When GeHf₂ (I4/mcm) (+4.5% uniaxial strain along [100], other dimensions held) is calculated with PBEsol, the electron-phonon coupling constant λ is 0.302 and the electrons' mean free path at 300 K is 8.164 nm.
We ran r2SCAN on Ti6PdSb (Pm-3) (remark: doubtful) and found that its electron-phonon coupling constant λ is 0.393 and its electrons' mean free path at 300 K is 3.038 nm.
We ran r2SCAN on Ca₂CuNi (Amm2) and found that its electron-phonon coupling constant λ is 0.140 and its electrons' mean free path at 300 K is 18.84 nm.
When platinum digermanide (Pnnm) is calculated with PBEsol, the electron-phonon coupling constant λ is 0.406 and the electrons' mean free path at 300 K is 7.618 nm.
When GaP₂ (Pa3̄) (on the lattice of SiP2) is calculated with PBEsol, the electron-phonon coupling constant λ is 0.455 and the electrons' mean free path at 300 K is 7.568 nm.
We ran r2SCAN on HfNi4Au (F-43m) and found that its electron-phonon coupling constant λ is 0.140 and its electrons' mean free path at 300 K is 10.34 nm.
When B2 W₀.₅Mo₀.₅ is calculated with PBEsol, the electron-phonon coupling constant λ is 0.347 and the electrons' mean free path at 300 K is 14.05 nm.
When C₂Ti₃ (C2/m) is calculated with r2SCAN, the electron-phonon coupling constant λ is 0.232 and the electrons' mean free path at 300 K is 8.922 nm.
When Mo₂Ta (Cmcm) (on the lattice of WMo2) is calculated with PBEsol, the electron-phonon coupling constant λ is 0.270 and the electrons' mean free path at 300 K is 17.44 nm.
We ran r2SCAN on Nb3Pd (Pm-3n) (remark: doubtful) and found that its electron-phonon coupling constant λ is 1.784 and its electrons' mean free path at 300 K is 1.014 nm.
We ran PBEsol on B27 titanium monosilicide and found that its electron-phonon coupling constant λ is 0.114 and its electrons' mean free path at 300 K is 15.98 nm.
When Ge₂Si₂TaTi₃ (Pm) is calculated with r2SCAN, the electron-phonon coupling constant λ is 0.392 and the electrons' mean free path at 300 K is 5.163 nm.
We ran r2SCAN on InPd (P2₁3) and found that its electron-phonon coupling constant λ is 0.297 and its electrons' mean free path at 300 K is 12.36 nm.
We ran r2SCAN on ruthenium diboride (Pmmn) (+0.5% biaxial strain in the (010) plane) and found that its electron-phonon coupling constant λ is 0.410 and its electrons' mean free path at 300 K is 8.245 nm. When unstrained RuB2 (Pmmn) is measured, the electron–phonon coupling constant is 0.37 (polycrystal, by McMillan's formula, McMillan formula).
We ran r2SCAN on GaMgRu (Cmcm) and found that its electron-phonon coupling constant λ is 0.334 and its electrons' mean free path at 300 K is 7.770 nm.
We ran r2SCAN on CaCuLaPd (F4̄3m) and found that its electron-phonon coupling constant λ is 0.531 and its electrons' mean free path at 300 K is 4.763 nm.
We ran r2SCAN on MoTi (Amm2) and found that its electron-phonon coupling constant λ is 0.567 and its electrons' mean free path at 300 K is 3.585 nm.
We ran PBEsol on Ge₂NiPd (Pmc2₁) and found that its electron-phonon coupling constant λ is 0.260 and its electrons' mean free path at 300 K is 10.89 nm.
When AgBaCaCu (Amm2) (on the lattice of BaCaAuAg) is calculated with PBEsol, the electron-phonon coupling constant λ is 0.307 and the electrons' mean free path at 300 K is 7.629 nm.
When Al₇Cu (Fmmm) is calculated with PBEsol, the electron-phonon coupling constant λ is 0.465 and the electrons' mean free path at 300 K is 13.51 nm.
We ran r2SCAN on Mo₅Ta₃ (C2) and found that its electron-phonon coupling constant λ is 0.268 and its electrons' mean free path at 300 K is 15.33 nm.
We ran PBEsol on BaCa (Pmmn) (on the lattice of BaSr) (remark: doubtful) and found that its electron-phonon coupling constant λ is 0.253 and its electrons' mean free path at 300 K is 5.299 nm.
When AgInLi₂ (F4̄3m) is calculated with r2SCAN, the electron-phonon coupling constant λ is 0.408 and the electrons' mean free path at 300 K is 12.72 nm.
When CrB-type AlHf is calculated with r2SCAN, the electron-phonon coupling constant λ is 0.424 and the electrons' mean free path at 300 K is 5.717 nm.